Simulation summary

PBE predicts that EuCaHfTiO6 [F-43m] has an atomic volume of 12.9 Å³ per atom.
PBE gives Al5As3Sb2 [R3m] an atomic volume of 26.2 Å³ per atom.
PBE predicts that TaW [Cmmm] (+2.4% biaxial strain in the (001) plane) (remark: without LO-TO splitting) has a highest Γ-point phonon frequency of 182 cm⁻¹.
PET-OMat-S (machine-learned potential) gives ZnHg3Te4 [P-43m] a ΔHf of -0.23 eV per atom.
r²SCAN+rVV10 predicts that Rh2O3(II)-type In2O3 has an arithmetic mean of the Voigt and Reuss shear moduli of 75.91 GPa and an aggregate Young's modulus Y (VRH) of 200.8 GPa. In the lab, In2O3 (phase not stated) shows a Young's modulus of 160.03 GPa (film, 298 K, crystallised by plasma bombardment at -800 V bias, on glass, 30 nm indentation depth, nanoindentation).
PBEsol predicts that a 2D sheet of CuInSe2 has an electron affinity (EA) of 4.32 eV.
PBEsol gives ZrHfN2 [P4/mmm] an elastic-constant Debye temperature TD of 581.1 K.
Buckingham (force field) gives TiO2 [P6_222] (-1.5% biaxial strain in the (11-20) plane) an atomic volume of 21.2 Å³ per atom. As measured, unstrained TiO2 (P42/mnm) has a volume of 10.39 Å³/atom (diffraction).
PBE0@PBE predicts that Cd3SeTe2 [Cm] has a calculated electronic band gap of 1.97 eV.
PBE+D3(BJ) gives TaTiS2Se2 [C2/m] a theoretical density of 6.342 g/cm^3, a mean nearest-neighbour distance of 2.476 Å, a unit cell dimension a of 13.11 Å, a b-axis lattice constant of 3.400 Å, a lattice parameter c of 5.897 Å and a conventional unit cell angle β of 116.1 °.
r²SCAN gives ScCu2GaO4 [P-3m1] (remark: doubtful) a hole effective mass (harmonic mean over directions) of 1.281 m0.
vdW-DF-C09 predicts that GeHf2O6 [C222] has a ΔHf of -2.77 eV per atom.
GFN1-xTB (tight binding) gives SiGe [P3m1] a lowest Γ-point phonon frequency excluding acoustic modes (imaginary reported as negative) of 47.97 cm⁻¹.
LDA gives Pb5Ge3O8 [Cm] (at 1 GPa) a hole effective mass (harmonic mean over directions) of 2.236 m0.
PBE predicts that W [Im-3m] (+1.5% biaxial strain in the (110) plane, other dimensions held) has a mean nearest-neighbour distance of 2.770 Å, a shortest W–neighbor distance in the first coordination shell of 2.770 Å and a first-shell W bond distance (max.) of 2.798 Å.
PET-OMat-S (machine-learned potential) predicts that NaSb [P4/mmm] has an atomic volume of 26.3 Å³ per atom. In experiments on NaSb (P21/c), the volume is 29.80 Å³/atom (diffraction).
PBEsol predicts that Ta2NbPS10 [Pmm2] (at 0.5 GPa) (remark: doubtful: the cell's symmetry or starting geometry may have kept it from a lower structure) has a unit cell dimension a of 4.516 Å, a b-axis lattice constant of 8.578 Å, a lattice parameter c of 7.700 Å, a theoretical density of 4.489 g/cm^3, a mean nearest-neighbour distance of 2.280 Å and a shortest Ta–neighbor distance in the first coordination shell of 2.238 Å.
SevenNet-0 (machine-learned potential) gives cubic CaZrO3 [Pm-3m] a ΔHf of -3.09 eV per atom. In the lab, CaZrO3 (Pnma) shows a formation enthalpy of -1767 kJ/mol (298 K, Kubaschewski's thermochemical tables).
r²SCAN gives K2SnGeCl6 [Pm] an effective mass of electrons of 1.71 m0.
PBEsol predicts that InN [F-43m] (at 3 GPa) has an atomic volume of 15.2 Å³ per atom. Experiment gives InN (P63mc) at ambient pressure a volume of 15.39 Å³/atom (diffraction).
PBE predicts that FeNiO2 [P4/mmm] (-2.25% biaxial strain in the (001) plane) has a unit cell dimension a of 2.981 Å, a lattice parameter c of 4.353 Å, a theoretical density of 6.289 g/cm^3, a mean nearest-neighbour distance of 2.108 Å, a shortest Fe–neighbor distance in the first coordination shell of 2.108 Å and a first-shell Fe bond distance (max.) of 2.177 Å.
PBE+D3(BJ) gives In4SeS3 [P-3m1] (-1% biaxial strain in the (0001) plane) a calculated electronic band gap of 0.85 eV.
PET-OMat-S (machine-learned potential) predicts that Sr3HfMn2O9 [P4mm] has a bulk elastic modulus of 135 GPa.
PBE0 gives orthorhombic BaTiO3 (-2.4% biaxial strain in the (001) plane, other dimensions held) (remark: doubtful: the step to a band edge, which was taken from another method's bands, may not hold here) a calculated electronic band gap of 4.15 eV. In experiments on unstrained BaTiO3 (P4mm), the band gap is 3.1 eV (bulk).